DFT results

At the PBEsol level, La3Pd4Ag4 in Immm shows a Θ_D (elastic) of 181.2 K.

According to r2SCAN, trigonal LaDyCu2Si2 in P-3m1, no. 164 has a magnetic moment per atom of 0.79 Bohr magnetons per atom.

According to r2SCAN, orthorhombic La2Cu2Mg in Immm, no. 71 (on the lattice of La2Cu2Zn) has an average nearest-neighbour interatomic distance of 2.720 angstrom and an average distance from the Mg site to its 4 nearest neighbors of 2.631 angstrom.

According to optB86b-vdW, orthorhombic VWAs2 in Pmc2_1, no. 26 has an electronic density of states near the Fermi level (within about 0.2 eV) of 0.626 states/eV per atom.

At the PET-OMAD-S+D3(BJ) (machine-learned potential) level, orthorhombic Al4PAs3 in Amm2, no. 38 (on the lattice of Ga4PAs3) shows a G_VRH of 37.04 GPa, an E_Hill of 96.55 GPa, a polycrystalline Poisson's ratio ν (Hill average) of 0.303, a longitudinal wave velocity of the polycrystalline aggregate of 6.093 km s⁻¹, a transverse acoustic velocity v_T in polycrystalline form of 3.237 km s⁻¹ and a Θ_D (elastic) of 388.2 K.

According to PBEsol, rhombohedral Ti3VC2N2 in R-3m, no. 166 has a V/N of 9.3 Å³/atom.

At the r2SCAN level, orthorhombic wolfram in Cccm, no. 66 shows an electronic density of states near the Fermi level (within about 0.2 eV) of 0.911 states/eV per atom.

According to HSE06, orthorhombic uranous-uranic oxide in Cmmm, no. 65 (+2.25% biaxial strain in the (010) plane) (remark: doubtful) has a calculated energy gap of 2.83 eV. As measured, U3O8 (Amm2) has a band gap of 1.89 eV (film, UV-vis spectroscopy).

At the r2SCAN level, cubic VInF3 in Pm-3m, no. 221 shows a V/N of 14.6 Å³/atom.

According to HSE06, Mg6LaSc in P4/mmm (remark: doubtful: it includes the strain energy of another functional's geometry) has a formation energy of -0.09 eV atom⁻¹.

According to optB88-vdW, Po in R-3m (remark: doubtful) has an electronic density of states near the Fermi level (within about 0.2 eV) of 0.613 states/eV per atom and an average Fermi velocity of 15.22 10⁵ m/s.

According to r2SCAN, CaInAlF6 in P312 has an a-axis length of 5.589 angstrom, a length of lattice vector c of 5.581 angstrom, a crystallographic density D_x of 3.254 g/cc and an average nearest-neighbour interatomic distance of 1.973 angstrom.

At the HISS level, cubic TaRuCoGa in F-43m, no. 216 (-2% biaxial strain in the (111) plane) shows a magnetic moment per atom of 0.25 Bohr magnetons per atom.

According to r2SCAN, Cd2SeTe in P-4m2 (+2% uniaxial strain along [100]) has a V/N of 32.2 Å³/atom.

According to HSE06, orthorhombic TiAl2 in Cmmm, no. 65 (+1.5% biaxial strain in the (100) plane) has a calculated energy gap of 0.00 eV.

According to EV93, triclinic C10H10Br2N2 in P-1, no. 2 (at 4 GPa) has a hole conductivity effective mass (directional harmonic mean) of 2.551 m0.

At the PET-OMAD-S (machine-learned potential) level, Mg2Cd5STe6 in Cm (+2% uniaxial strain along [010]) shows a V/N of 32.6 Å³/atom.

At the PET-OMAD-S (machine-learned potential) level, InAlS2 in Cm shows a lowest zone-center optical phonon frequency (negative if imaginary) of 26.89 1/cm.

According to HSE03, monoclinic Ni2AgCu5 in C2/m, no. 12 has an electronic density of states near the Fermi level (within about 0.2 eV) of 0.261 states/eV per atom, a spin polarisation near the Fermi level of -18.21 % and a largest single-site spin moment (m_max) of 0.877 μB.

At the MVS level, tetragonal FeIr8 in I4/mmm, no. 139 (+3% biaxial strain in the (001) plane) shows an electronic density of states near the Fermi level (within about 0.2 eV) of 0.851 states/eV per atom, a spin polarisation near the Fermi level of 19.24 % and a largest single-site spin moment (m_max) of 3.254 μB.

At the WC level, rhombohedral Sn3Ge5 in R3m, no. 160 shows an electronic density of states near the Fermi level (within about 0.2 eV) of 0.108 states/eV per atom.

At the PBEsol level, orthorhombic MoCr2Ge in Ama2, no. 40 shows an electronic density of states near the Fermi level (within about 0.2 eV) of 0.711 states/eV per atom.

At the MS2 level, hexagonal Nb2SSi in P6_3/mmc, no. 194 shows an electronic density of states near the Fermi level (within about 0.2 eV) of 0.440 states/eV per atom.

At the r2SCAN level, tetragonal Ru3IrNiAl5 in P4mm, no. 99 shows an elastic tensor component C33 of 371.9 GPa, an elastic tensor component C44 of 125.7 GPa, a polycrystalline Poisson's ratio ν (Hill average) of 0.265, a longitudinal wave velocity of the polycrystalline aggregate of 6.536 km s⁻¹, a transverse acoustic velocity v_T in polycrystalline form of 3.695 km s⁻¹ and a Θ_D (elastic) of 520.2 K.

At the PBEsol level, rhombohedral Al7As5Sb2 in R3m, no. 160 shows a formation energy of -0.31 eV atom⁻¹.

At the rSCAN level, monoclinic Ti2WAl2 in C2/m, no. 12 (-2.4% biaxial strain in the (001) plane) shows an electronic density of states near the Fermi level (within about 0.2 eV) of 0.593 states/eV per atom.

According to SevenNet-l3i5 (machine-learned potential), rhombohedral AuCuCl6 in R-3, no. 148 has a formation energy of -0.23 eV atom⁻¹.

At the r²SCAN+SOC level, V2MoGe2 in P4/mbm shows an electronic density of states near the Fermi level (within about 0.2 eV) of 0.804 states/eV per atom.

At the r2SCAN level, orthorhombic Pb3MgHg2Te6 in Cmmm, no. 65 shows a V/N of 31.5 Å³/atom.

According to optB88-vdW, Ti2TaCu6 in P6/mmm has a V/N of 13.4 Å³/atom.

According to r2SCAN, trigonal Cs2La2SSe3 in P3m1, no. 156 has a lowest zone-center optical phonon frequency (negative if imaginary) of 31.53 1/cm.

According to r2SCAN, tetragonal Pd2CuGa in P4/mmm, no. 123 (-1.6% biaxial strain in the (001) plane) has a lowest zone-center optical phonon frequency (negative if imaginary) of 114.0 1/cm.